rhombohedral B3 Li1 Nb1 (No. 166) was studied in r2SCAN meta-GGA, where its volume equals 10.5 Å³/atom.
Within DD-RSH-CAM, orthorhombic N2 S3 Sc4 (No. 58) is found to have a computed excess of the least direct gap over the band gap by DD-RSH-CAM of 0.03 eV.
tetragonal Br2 Cu3 O4 Sr2 (No. 139) was studied in r2SCAN meta-GGA, where its volume equals 18.4 Å³/atom. Experimentally, it has a volume of 18.22 Å³/atom (diffraction).
Within a search for the first reaction (r²SCAN), in part estimated by learned potentials, rhombohedral Ca1 N4 U2 (No. 166) is found to have a mass that the first step takes up as Fe of 12.2 %.